| Compound | Space group | Case | experiment | Functional | Remark | Net magnetic moment [μB per atom] |
|---|---|---|---|---|---|---|
| hexagonal Co-Pd compound Co3Pd | P-6m2, no. 187 | - | - | revPBE | - | 1.35 |
| orthorhombic gadolinium molybdenum carbide Gd3MoC7 | Cmcm, no. 63 | - | - | PBE+U | - | 2.00 |
| hexagonal lithium cobalt oxide Li8CoO6 | P63cm, no. 185 | -1% uniaxial strain parallel to [0001] | - | DFT-PBE | doubtful | 0.07 |
| rhombohedral titanium chromium nitride Ti4CrN5 | R-3m, no. 166 | - | - | DFT-r2SCAN | - | 0.22 |
| tetragonal hafnium niobium titanium oxide Hf2NbTiO8 | P-4m2, no. 115 | - | - | r2SCAN+rVV10 | - | 0.04 |
| tetragonal W-Co compound WCo7 | P4/mmm, no. 123 | - | - | DFT (LDA) | - | 0.95 |
| tetragonal Co-Fe-Pt compound CoFePt6 | I4/mmm, no. 139 | - | - | DFT-r2SCAN | - | 0.00 |
| rhombohedral Ni-Pt compound NiPt | R-3m, no. 166 | - | NiPt (disordered, Fm-3m): saturation moment per atom 0.25 μB (disordered, vibrating sample magnetometer) | PW91 | - | 0.50 |
| tetragonal Fe-Pd-Pt-Ni compound Fe3PdPtNi | P4mm, no. 99 | - | - | optB88-vdW | not the ground state | 1.66 |
| NiFe | Pm-3m | at 7.5 GPa | NiFe (alloy, Fm-3m) at ambient pressure: saturation moment per atom 1.64 μB (magnetic induction) | PW91 | - | 1.71 |
| monoclinic Ru-Fe compound RuFe6 | C2/m, no. 12 | - | - | DFT-PBEsol | - | 2.01 |
| tetragonal Co-Rh compound CoRh | P4/mmm, no. 123 | under an applied pressure of 6 GPa | - | RPBE | - | 0.93 |